We ran SevenNet-l3i5 (machine-learned potential) on 2H-Si0.5Ge0.5 (+3.6% (0001) biaxial strain, out-of-plane dimension fixed) and found that its strain-induced change in total energy is 27.93 meV per atom and its ⟨σ_∥⟩ (tension positive) is 5.131 GPa.
When wurtzite beryllium selenide is calculated with DFT (r2SCAN), the m_h* (harmonic average over directions) is 0.457 m_0.
When AgAuSn2 (P-3m1) is calculated with DFT (r2SCAN), the Debye temperature (elastic) is 172.4 K.
We ran DFT-PBEsol on HfTaC2 (P4/nmm, No. 129) and found that its ΔE_f is -0.86 eV per atom.
When face-centered cubic rhenium is calculated with DFT-PBEsol, the volumetric mass density is 21.18 g cm⁻³, the average nearest-neighbour interatomic distance is 2.744 Å, the lattice parameter a is 3.880 Å and the average distance from the Re site to its 12 nearest neighbors is 2.744 Å. Experimentally, Re (hexagonal, P63/mmc) has a density of 21.04 g/cm³ (293 K).
We ran DFT (r2SCAN) on antiperovskite Ti3InC (Pm-3m) and found that its mean atomic volume is 15.2 Å³ per atom.
When rock-salt calcium sulfide (uniaxial strain ε = -1.2% along [001]) is calculated with DFT-PBEsol, the Hill-averaged Poisson ratio is 0.226, the polycrystalline longitudinal sound velocity is 6.691 km/s, the polycrystalline shear wave velocity is 3.981 km/s and the Debye temperature (elastic) is 467.4 K.
When KSnAs (P63mc, No. 186) is calculated with r²SCAN+D3(BJ), the calculated band gap is 0.81 eV. Measurements on it find an optical gap of 0.65 eV (from a Tauc plot for an indirect gap, at an unstated temperature, by diffuse reflectance).
When NaLi2Rh3O6 (C2/m, No. 12) is calculated with DFT-PBEsol, the incompressibility is 129 GPa.
We ran DFT-PBEsol on ordered ZnS0.5Te0.5 (R3m, No. 160) and found that its calculated band gap is 0.27 eV. In experiments on ZnS0.5Te0.5 (alloy), the band gap is 2.36 eV.
When Ta6SnSb (Pm-3, No. 200) is calculated with MS2 (remark: doubtful: the cell and its end members may not have kept one structure), the excess enthalpy over a mechanical mixture of Pm-3n Ta3Sb and Pm-3n Ta3Sn is -4.448 meV per atom.
We ran HSE06@PBE on NaYSe2 (R-3m, No. 166) (in the NaYS2 lattice) and found that its calculated minimum direct band gap is 3.534 eV.
When cesium hexachlorogermanate (Cs2GeCl6) (Fm-3m, No. 225) is calculated with DFT-PBEsol, the mean atomic volume is 29.5 Å³ per atom. Measurements on Cs2GeCl6 (Fm-3m) find a volume of 29.56 Å³/atom (diffraction).
When ordered K0.5Li0.5F (P4/mmm, No. 123) is calculated with DFT (LDA) (remark: doubtful: the cell and its end members may not have kept one structure), the excess enthalpy over a mechanical mixture of Fm-3m LiF and Fm-3m KF is 303.0 meV per atom.
We ran DFT-PBE on TiW2 (P-3m1) and found that its mean atomic volume is 16.0 Å³ per atom.
When rutile tin dioxide (uniaxial strain ε = -1% along [001]) is calculated with DFT-PBEsol (remark: without LO-TO splitting), the top zone-centre optical mode is 736 1/cm. As measured, unstrained SnO2 (rutile (cassiterite), P42/mnm) has a highest zone-centre phonon of 773 cm⁻¹ (Raman).